| Compound | Space group | Case | Functional | Remark | Result | experiment |
|---|---|---|---|---|---|---|
| SrRhGe₃ | I4mm, #107 | - | SevenNet-0 (machine-learned potential) | - | shear modulus (Hill average) 13.47 GPa; Young's modulus (Hill average) 38.17 GPa; elastic constant C11 90.79 GPa; elastic constant C12 58.98 GPa; elastic constant C13 75.27 GPa; elastic constant C33 111.6 GPa | - |
| Nb₃Al₅As | C2, #5 | - | PET-OMat-S (machine-learned potential) | - | shear modulus (Hill average) 57.78 GPa; Young's modulus (Hill average) 149.6 GPa; Poisson's ratio (Hill average) 0.295; longitudinal speed of sound in a polycrystal 6.062 km/s; transverse speed of sound in a polycrystal 3.270 km/s; elastic Debye temperature 425.3 K | - |
| Al₂S₃ | Imm2, #44 | - | PET-OMAD-S (machine-learned potential) | - | shear modulus (Hill average) 22.20 GPa; Young's modulus (Hill average) 53.79 GPa; Poisson's ratio (Hill average) 0.211; longitudinal speed of sound in a polycrystal 5.089 km/s; transverse speed of sound in a polycrystal 3.079 km/s; elastic Debye temperature 365.6 K | - |
| Cu3TaS2Te2 | Cmm2 | - | DFT-PBEsol | - | shear modulus (Hill average) 25.99 GPa; Young's modulus (Hill average) 64.58 GPa; Poisson's ratio (Hill average) 0.242; longitudinal speed of sound in a polycrystal 3.471 km/s; transverse speed of sound in a polycrystal 2.024 km/s | - |
| Sc₂SbO₂ | I4/mmm, #139 | - | MACE-MPA-0 (machine-learned potential) | - | shear modulus (Hill average) 24.89 GPa; Young's modulus (Hill average) 68.00 GPa; elastic constant C11 150.1 GPa; elastic constant C12 85.85 GPa; elastic constant C13 37.50 GPa; elastic constant C33 145.6 GPa | - |
| GaS | Pnnm | - | PET-OMAD-S (machine-learned potential) | - | shear modulus (Hill average) 21.43 GPa; Young's modulus (Hill average) 51.69 GPa; highest zone-centre vibration of the computed cell 385.7 cm⁻¹; Poisson's ratio (Hill average) 0.206; longitudinal speed of sound in a polycrystal 3.782 km/s; transverse speed of sound in a polycrystal 2.300 km/s | - |
| In₄AlP₄As | Imm2, #44 | - | PET-OMAD-S (machine-learned potential) | - | shear modulus (Hill average) 30.68 GPa; Young's modulus (Hill average) 79.53 GPa; Poisson's ratio (Hill average) 0.296; Vickers hardness (empirical estimate) 4.633 GPa; longitudinal speed of sound in a polycrystal 4.807 km/s; transverse speed of sound in a polycrystal 2.588 km/s | - |
| ordered Sn₀.₂Ge₀.₁Si₀.₇ | R3m, #160 | - | PET-OMAD-S (machine-learned potential) | - | shear modulus (Hill average) 36.94 GPa; Young's modulus (Hill average) 94.42 GPa; elastic constant C11 125.4 GPa; elastic constant C12 45.52 GPa; elastic constant C13 39.72 GPa; elastic constant C33 137.9 GPa | - |
| KAlSe₂ | C2, #5 | - | PET-MAD-S 1.6 (machine-learned potential) | - | shear modulus (Hill average) 5.68 GPa; Young's modulus (Hill average) 15.17 GPa; highest zone-centre vibration of the computed cell 453.8 cm⁻¹; Poisson's ratio (Hill average) 0.336; longitudinal speed of sound in a polycrystal 2.916 km/s; transverse speed of sound in a polycrystal 1.449 km/s | - |
| K6S2Se | I4/mmm | - | PET-OMat-S (machine-learned potential) | - | shear modulus (Hill average) 8.22 GPa; Young's modulus (Hill average) 21.16 GPa; elastic constant C11 26.53 GPa; elastic constant C12 12.88 GPa; elastic constant C13 9.80 GPa; elastic constant C33 30.62 GPa | - |
| Cu₂CdSiO₄ | C2/m, #12 | - | DFT-PBEsol | - | shear modulus (Hill average) 49.76 GPa; Young's modulus (Hill average) 134.2 GPa; Poisson's ratio (Hill average) 0.348; longitudinal speed of sound in a polycrystal 5.991 km/s; transverse speed of sound in a polycrystal 2.892 km/s | - |
| HfVB₄ | Pmma, #51 | (2+2) SL | PET-OMat-S (machine-learned potential) | - | shear modulus (Hill average) 221.6 GPa; Young's modulus (Hill average) 517.8 GPa; Poisson's ratio (Hill average) 0.168; longitudinal speed of sound in a polycrystal 8.137 km/s; transverse speed of sound in a polycrystal 5.139 km/s; elastic Debye temperature 809.6 K | - |
| Mg₄SSeTe₂ | R3m, #160 | - | MACE-MPA-0 (machine-learned potential) | - | shear modulus (Hill average) 15.70 GPa; Young's modulus (Hill average) 42.26 GPa; elastic constant C11 69.96 GPa; elastic constant C12 34.58 GPa; elastic constant C13 30.33 GPa; elastic constant C33 81.69 GPa | - |
| Ti₂N | P3̄m1, #164 | - | PET-OMat-S (machine-learned potential) | doubtful: the cell is unstable against strain in DFT | shear modulus (Hill average) 61.13 GPa; Young's modulus (Hill average) 162.9 GPa; elastic constant C11 327.4 GPa; elastic constant C12 79.97 GPa; elastic constant C13 79.28 GPa; elastic constant C33 325.4 GPa | - |
| ordered Ta₂.₅Nb₀.₅Rh | P4̄m2, #115 | - | PET-OMAD-S (machine-learned potential) | - | shear modulus (Hill average) 96.61 GPa; Young's modulus (Hill average) 250.5 GPa; elastic constant C11 386.4 GPa; elastic constant C12 109.9 GPa; elastic constant C13 116.2 GPa; elastic constant C33 386.9 GPa | - |
| NbW₃TiC₅ | P3m1, #156 | - | PET-OMat-S (machine-learned potential) | - | shear modulus (Hill average) 167.7 GPa; Young's modulus (Hill average) 427.3 GPa; elastic constant C11 563.5 GPa; elastic constant C12 176.1 GPa; elastic constant C13 151.3 GPa; elastic constant C33 765.7 GPa | - |
| Sn₂Ge₉Pb | P3m1, #156 | - | SevenNet-0 (machine-learned potential) | - | shear modulus (Hill average) 11.04 GPa; Young's modulus (Hill average) 30.40 GPa; elastic constant C11 55.07 GPa; elastic constant C12 33.76 GPa; elastic constant C13 33.57 GPa; elastic constant C33 59.89 GPa | - |
| Ni₂Ir | P6̄m2, #187 | - | DFT (r2SCAN) | doubtful | shear modulus (Hill average) 102.9 GPa; Young's modulus (Hill average) 272.4 GPa; elastic constant C11 442.1 GPa; elastic constant C12 200.9 GPa; elastic constant C13 152.2 GPa; elastic constant C33 420.5 GPa | - |
| Sr₃CaAg₆In₂ | Pm, #6 | - | PET-OMat-S (machine-learned potential) | - | shear modulus (Hill average) 12.84 GPa; Young's modulus (Hill average) 34.76 GPa; highest zone-centre vibration of the computed cell 144.8 cm⁻¹; energy of mixing from Sr2Ag3In and Ca2Ag3In in the Cm structure 1.883 meV/atom; Poisson's ratio (Hill average) 0.353; longitudinal speed of sound in a polycrystal 3.043 km/s | - |
| Be₃ZnS₃Se | R3m, #160 | - | PET-MAD-S 1.6+D3(BJ) (machine-learned potential) | - | shear modulus (Hill average) 52.47 GPa; Young's modulus (Hill average) 130.9 GPa; elastic constant C11 159.1 GPa; elastic constant C12 47.11 GPa; elastic constant C13 43.29 GPa; elastic constant C33 194.1 GPa | - |
| Mg₃Sc₂Ru | P4/mmm, #123 | - | PET-OMat-S (machine-learned potential) | - | shear modulus (Hill average) 33.68 GPa; Young's modulus (Hill average) 83.99 GPa; elastic constant C11 131.2 GPa; elastic constant C12 19.55 GPa; elastic constant C13 39.24 GPa; elastic constant C33 61.05 GPa | - |
| Co₄AsP₃SeS₃ | R3, #146 | - | PET-OMat-S (machine-learned potential) | - | shear modulus (Hill average) 100.4 GPa; Young's modulus (Hill average) 242.6 GPa; elastic constant C11 275.0 GPa; elastic constant C12 73.12 GPa; elastic constant C13 77.73 GPa; elastic constant C33 239.0 GPa | - |
| LuHBr₂ | P6₃/mmc, #194 | - | PET-OMAD-S+D3(BJ) (machine-learned potential) | - | shear modulus (Hill average) 21.75 GPa; Young's modulus (Hill average) 54.35 GPa; elastic constant C11 122.2 GPa; elastic constant C12 28.32 GPa; elastic constant C13 7.12 GPa; elastic constant C33 43.65 GPa | - |
| MgCd₂ZnO₄ | Pm, #6 | - | MACE-MPA-0 (machine-learned potential) | - | shear modulus (Hill average) 27.90 GPa; Young's modulus (Hill average) 76.73 GPa; Poisson's ratio (Hill average) 0.375; longitudinal speed of sound in a polycrystal 5.075 km/s; transverse speed of sound in a polycrystal 2.268 km/s; elastic Debye temperature 312.5 K | - |
| MgTaRh2 | P4/mmm | - | PET-OMAD-S (machine-learned potential) | - | shear modulus (Hill average) 62.98 GPa; Young's modulus (Hill average) 163.7 GPa; elastic constant C11 201.8 GPa; elastic constant C12 110.8 GPa; elastic constant C13 107.2 GPa; elastic constant C33 173.4 GPa | - |
| BeCdSn₂Sb₂As₂ | Fmm2, #42 | - | MACE-MPA-0 (machine-learned potential) | - | shear modulus (Hill average) 17.81 GPa; Young's modulus (Hill average) 47.78 GPa; highest zone-centre vibration of the computed cell 482.9 cm⁻¹; energy of mixing from BeCdSn2As4 and BeCdSn2Sb4 in the I-42m structure 16.63 meV/atom; Poisson's ratio (Hill average) 0.342; longitudinal speed of sound in a polycrystal 3.683 km/s | - |
| PbSiS₄ | I4̄, #82 | - | PET-OMAD-S (machine-learned potential) | - | shear modulus (Hill average) 10.15 GPa; Young's modulus (Hill average) 24.81 GPa; elastic constant C11 28.41 GPa; elastic constant C12 -2.09 GPa; elastic constant C13 16.98 GPa; elastic constant C33 36.87 GPa | - |
| In₄GaAl₃P₈ | P4̄m2, #115 | - | PET-OMat-S (machine-learned potential) | - | shear modulus (Hill average) 37.55 GPa; Young's modulus (Hill average) 95.59 GPa; elastic constant C11 128.5 GPa; elastic constant C12 30.09 GPa; elastic constant C13 52.93 GPa; elastic constant C33 102.4 GPa | - |
| GaTaO₄ | F4̄3m, #216 | - | MACE-MPA-0 (machine-learned potential) | - | shear modulus (Hill average) 16.62 GPa; Young's modulus (Hill average) 46.61 GPa; elastic constant C11 93.62 GPa; elastic constant C12 72.82 GPa; elastic constant C44 22.74 GPa; Poisson's ratio (Hill average) 0.403 | - |
| chalcopyrite AgGaSe₂ | - | - | DFT (r2SCAN) | - | shear modulus (Hill average) 17.64 GPa; Young's modulus (Hill average) 48.06 GPa; elastic constant C11 77.73 GPa; elastic constant C12 49.95 GPa; elastic constant C13 50.40 GPa; elastic constant C33 67.76 GPa | C11 80.1 GPa (inelastic neutron scattering), C12 51.6 GPa (inelastic neutron scattering), C13 52.6 GPa (inelastic neutron scattering), C33 70.7 GPa (inelastic neutron scattering) |
| Sr2Al2O5 | C2/m | - | DFT-PBEsol | - | shear modulus (Hill average) 67.25 GPa; Young's modulus (Hill average) 169.0 GPa; Poisson's ratio (Hill average) 0.256; longitudinal speed of sound in a polycrystal 6.745 km/s; transverse speed of sound in a polycrystal 3.862 km/s | - |
| Hf₃NbCN₃ | P4/mmm, #123 | - | MACE-MPA-0 (machine-learned potential) | - | shear modulus (Hill average) 145.1 GPa; Young's modulus (Hill average) 373.0 GPa; elastic constant C11 504.9 GPa; elastic constant C12 232.1 GPa; elastic constant C13 157.9 GPa; elastic constant C33 509.9 GPa | - |